First-principles data

According to HSE06+D3, rhombohedral Br3CsGe has a cell parameter a of 7.782 Å and a length of lattice vector c of 9.767 Å. When it is measured, a = 7.899, c = 9.998 Å (powder X-ray diffraction).
According to optB88-vdW, cubic BaF2 has a cell parameter a of 6.196 Å. In experiments on BaF2 (Fm-3m), a = 6.2 Å.
According to vdW-DF2, lead manganese oxide (Pb2MnO4) in P-421c, tetragonal has a cell parameter a of 13.315 Å and a length of lattice vector c of 5.313 Å. Experiment gives it a = 12.773, c = 5.142 Å (diffraction).
According to r2SCAN0, NdGaO3 in Pnma has a cell parameter a of 5.477 Å, a lattice constant b of 7.668 Å and a length of lattice vector c of 5.403 Å. As measured, it has a = 3.851 Å (perovskite, pseudocubic one-formula cell, on the paper's own axes).
At the GGA-PBEsol level, baghdadite (Ca3O9Si2Zr) shows a cell parameter a of 7.355 Å, a lattice constant b of 10.164 Å, a length of lattice vector c of 10.381 Å and a crystallographic angle β of 91.12 deg.
At the HSEsol level, AsO5RbTi in Pna21, orthorhombic shows a cell parameter a of 13.157 Å, a lattice constant b of 6.630 Å and a length of lattice vector c of 10.678 Å. Experimentally, it has a = 13.218, b = 6.65, c = 10.761 Å (10 K, diffraction, on the paper's own axes).
At the B3LYP level, beryllonite (BeNaO4P) in P21/c, monoclinic shows a cell parameter a of 8.200 Å, a lattice constant b of 7.868 Å, a length of lattice vector c of 16.470 Å and a crystallographic angle β of 119.77 deg.
According to BLYP, ilmenite-type NiO3Ti has a cell parameter a of 5.107 Å and a length of lattice vector c of 14.040 Å. Experimentally, NiO3Ti (R-3) has a = 5.031, c = 13.788 Å (ilmenite, 298 K).
According to HSE, barium europium zinc oxide (BaEu2ZnO5) in Pnma, orthorhombic has a cell parameter a of 12.499 Å, a lattice constant b of 5.770 Å and a length of lattice vector c of 7.194 Å. Measurements on it find a = 12.536, b = 5.791, c = 7.179 Å (powder X-ray Rietveld refinement, on the paper's own axes).
According to B3LYP, barium ytterbium copper oxide (BaYb2CuO5) in Pnma, orthorhombic has a cell parameter a of 12.147 Å, a lattice constant b of 5.658 Å and a length of lattice vector c of 7.199 Å. Experimentally, BaYb2CuO5 (Pnma) has a = 12.065, b = 5.615, c = 7.057 Å (diffraction, on the paper's own axes).
At the GGA-PBEsol level, wurtz-kesterite Li2Se4SnZn shows a cell parameter a of 6.682 Å, a lattice constant b of 7.020 Å, a length of lattice vector c of 10.666 Å and a crystallographic angle β of 128.73 deg. As measured, it has a = 6.685, b = 7.03 Å (single crystal, 296 K, single-crystal X-ray diffraction, on the paper's own axes).
According to PBE+D3, B33 NiZr in Cmcm, orthorhombic has a cell parameter a of 3.251 Å, a lattice constant b of 9.880 Å and a length of lattice vector c of 4.041 Å. Experiment gives NiZr (Cmcm) a = 3.268, c = 4.101 Å (on the paper's own axes).
At the r2SCAN+D3 level, InPS4 in I-4 shows a cell parameter a of 5.650 Å and a length of lattice vector c of 9.037 Å. When it is measured, a = 5.6, c = 9.02 Å (structure determination).
According to PBE+D3, A15 Cr3Ga in Pm-3n, cubic has a cell parameter a of 4.547 Å. In experiments on it, a = 4.652 Å.
According to r²SCAN, Li2O6TeW in P21/c, monoclinic has a cell parameter a of 5.391 Å, a lattice constant b of 12.967 Å and a length of lattice vector c of 8.521 Å.
At the vdW-DF-cx level, rhenium phosphide (Re2P) in Pnma, orthorhombic shows a cell parameter a of 5.538 Å, a lattice constant b of 2.935 Å and a length of lattice vector c of 10.031 Å. When it is measured, a = 5.54, b = 2.939, c = 10.04 Å (diffraction, on the paper's own axes).
According to r2SCAN+rVV10, CaMg2 in P63/mmc has a cell parameter a of 6.218 Å and a length of lattice vector c of 10.060 Å. In experiments on CaMg2 (P63/mmc), a = 6.23, c = 10.12 Å (hexagonal, phase in as-cast multiphase Mg-Ca-Mn-Zr-Y alloy, XRD).
At the GGA-PBEsol level, orthorhombic Bi2S3 shows a cell parameter a of 11.179 Å, a lattice constant b of 3.965 Å and a length of lattice vector c of 10.945 Å. When it is measured, a = 11.316, b = 3.971, c = 11.178 Å (diffraction, on the paper's own axes).
At the vdW-DF3-opt2 level, Fe3Si in Fm-3m shows a cell parameter a of 5.564 Å. Experimentally, Fe3Si (Fm-3m) has a = 5.64 Å.
According to BEEF-vdW, lanthanum zirconium sulfide (La2ZrS5) in Pnma, orthorhombic has a cell parameter a of 11.632 Å, a lattice constant b of 8.239 Å and a length of lattice vector c of 7.477 Å. As measured, it has a = 11.478, b = 8.201, c = 7.38 Å (100 K, diffraction, on the paper's own axes).
According to BLYP, vanadium carbide (V2C) in Pbcn, orthorhombic has a cell parameter a of 4.571 Å, a lattice constant b of 5.817 Å and a length of lattice vector c of 5.091 Å. Measurements on it find a = 4.57, b = 5.742, c = 5.026 Å (diffraction, on the paper's own axes).
At the AM05 level, cubic perovskite Cl3CsSn shows a cell parameter a of 5.572 Å. When Cl3CsSn (Pm-3m) is measured, a = 5.589 Å (powder XRD).
At the HSE level, K3Cr2P3S12 in P21/c (remark: it relaxed far from the starting structure) shows a cell parameter a of 10.025 Å, a lattice constant b of 12.767 Å, a length of lattice vector c of 19.482 Å and a crystallographic angle β of 113.54 deg.
According to BLYP, potassium sodium tin selenide (K3NaSn3Se8) in P4/nbm, tetragonal has a cell parameter a of 8.677 Å and a length of lattice vector c of 14.196 Å.